- (301) Co8Mn surface (I4/mmm): r²SCAN γ_surf 2.38 J/m2
- (01-12) IrSc5Bi6Te6O36 surface (P321): r²SCAN γ_surf 0.91 J/m2
- ZrVSi (Pnma): r²SCAN magnetic moment per atom 0.00 Bohr magnetons per atom
- TiMoTe4 (Pm): r2SCAN+D4 magnetic moment per atom 0.00 Bohr magnetons per atom
- Al2W3N6 (P63/mcm), (0001) surface: r²SCAN γ_surf 2.45 J/m2
- Hg10MgSrSe4S8 (P1), no spin: r2SCAN+rVV10 calculated band gap Eg 0.65 eV
- Ti5KO4Te2 (P4/mmm): GGA-PBEsol G-modulus 32 GPa, Young's modulus E 84 GPa
- AlSbO4 (P-421m): G0W0 from r2SCAN calculated direct–fundamental quasiparticle gap difference (G₀W₀, electron–hole interaction neglected) 0.00 eV
- Ir16Si9 (Fm-3m): GGA-PBEsol cell volume per atom 14.3 Å3/atom
- Sr5Te2S3 (P-3m1): HSE calculated band gap Eg 2.15 eV
- ScTi3O8 (P-1): r2SCAN+U cell volume per atom 12.0 Å3/atom
- sulvanite VCu3S4: DD-r2SCANH with spin-orbit coupling calculated band gap Eg 2.14 eV [measured: band gap 1.3 eV (infrared absorption edge)]